{"formula": "BaSr2O3", "sg": "P-3m1", "case": "P3m1 order with 17% unlike pairs", "xc": "SevenNet-l3i5 (machine-learned potential)", "ΔHf [eV atom⁻¹]": -2.63}
{"formula": "PbSi7C5Ge3", "sg": "Pm", "xc": "LAK", "remark": "doubtful: it includes the strain energy of another functional's geometry", "ΔHf [eV atom⁻¹]": 0.38}
{"formula": "Mg3P2", "sg": "P-3m1", "xc": "SevenNet-l3i5 (machine-learned potential)", "ΔHf [eV atom⁻¹]": -0.63, "measured": "Mg3P2 (cubic, Ia-3): formation enthalpy -466 kJ/mol"}
{"formula": "LaRhSn3", "sg": "I4mm", "xc": "DFT (r2SCAN)", "ΔHf [eV atom⁻¹]": -0.70}
{"formula": "cubic KNbO3", "xc": "BLYP", "remark": "doubtful: it includes the strain energy of another functional's geometry", "ΔHf [eV atom⁻¹]": -2.54, "measured": "KNbO3 (orthorhombic perovskite, Amm2): formation enthalpy -1336 kJ/mol (powder, 298 K, oxide melt solution calorimetry with thermochemical cycle)"}
{"formula": "BiAs", "sg": "P63mc", "xc": "revPBE", "ΔHf [eV atom⁻¹]": 0.04}
{"formula": "In3ScO6", "sg": "R32", "xc": "MACE-MPA-0 (machine-learned potential)", "ΔHf [eV atom⁻¹]": -2.20}
{"formula": "Cs2TaNbS6", "sg": "Fm-3m", "xc": "DFT-PBE", "ΔHf [eV atom⁻¹]": -0.95}
{"formula": "tetragonal HfO2", "xc": "DFT (LDA)", "ΔHf [eV atom⁻¹]": -3.87, "measured": "HfO2 (monoclinic, P21/c): formation enthalpy -1144.7 kJ/mol (298 K)"}
{"formula": "NaTe2O6", "sg": "Fd-3m", "xc": "DFT-PBE", "ΔHf [eV atom⁻¹]": -1.01}
{"formula": "Ru2PtNi", "sg": "P3m1", "xc": "DFT-PBE", "ΔHf [eV atom⁻¹]": 0.03}
{"formula": "RuNbO4", "sg": "Cmmm", "xc": "DFT (r2SCAN)", "remark": "doubtful: it includes the strain energy of another functional's geometry", "ΔHf [eV atom⁻¹]": -2.03}
{"formula": "RhCu", "sg": "P-6m2", "xc": "SevenNet-l3i5 (machine-learned potential)", "ΔHf [eV atom⁻¹]": 0.06}
{"formula": "Al5P3As2", "sg": "I-4m2", "xc": "DFT-PBEsol", "ΔHf [eV atom⁻¹]": -0.51}
{"formula": "Ga5AsSb4", "sg": "I-4", "xc": "r2SCAN+D3(BJ)", "remark": "doubtful: it includes the strain energy of another functional's geometry", "ΔHf [eV atom⁻¹]": -0.26}
{"formula": "Ta2Si4CGe5", "sg": "P3m1", "xc": "DFT (r2SCAN)", "remark": "doubtful: it relaxed to a cell whose proportions differ from the given one's by over 8%", "ΔHf [eV atom⁻¹]": 0.51}
{"formula": "SnCO4", "sg": "P4/nbm", "xc": "DFT (LDA)", "ΔHf [eV atom⁻¹]": -1.23}
{"formula": "MgCdSe2", "sg": "P3m1", "xc": "PET-OMAD-S (machine-learned potential)", "ΔHf [eV atom⁻¹]": -0.89}
{"formula": "SrPbZrTiO6", "sg": "I-4", "xc": "WC", "remark": "doubtful: it includes the strain energy of another functional's geometry", "ΔHf [eV atom⁻¹]": -2.87}
{"formula": "BSnN2Cl", "sg": "I-4m2", "xc": "PET-MAD-S 1.6 (machine-learned potential)", "ΔHf [eV atom⁻¹]": -0.32}
{"formula": "Mg2CdPb", "sg": "Pmm2", "xc": "RPBE", "ΔHf [eV atom⁻¹]": -0.05}
{"formula": "Ba2WO5", "sg": "Pnma", "xc": "DFT-PBE", "ΔHf [eV atom⁻¹]": -2.68}
{"formula": "Cd6GaBi", "sg": "R-3m", "xc": "DFT (r2SCAN)", "remark": "doubtful: it includes the strain energy of another functional's geometry", "ΔHf [eV atom⁻¹]": 0.13}
{"formula": "AsTaO4", "sg": "Pnna", "xc": "SevenNet-0 (machine-learned potential)", "ΔHf [eV atom⁻¹]": -2.15}